{"formula": "trigonal ordered ZnS₀.₅Se₀.₅", "sg": "P3m1", "case": "-1% biaxial strain in the (0001) plane", "xc": "MACE-MPA-0 (machine-learned potential)", "atomic volume [Å3/atom]": 21.7}
{"formula": "pyrite-type OsSe₂", "xc": "PBEsol", "atomic volume [Å3/atom]": 17.5, "lab value": "volume 17.52 Å³/atom (diffraction)"}
{"formula": "trigonal In₃P₂As", "sg": "P3m1", "xc": "PET-OMAD-S (machine-learned potential)", "atomic volume [Å3/atom]": 26.3}
{"formula": "bcc Li", "xc": "PBE", "atomic volume [Å3/atom]": 20.4, "lab value": "volume 21.63 Å³/atom (293 K, diffraction)"}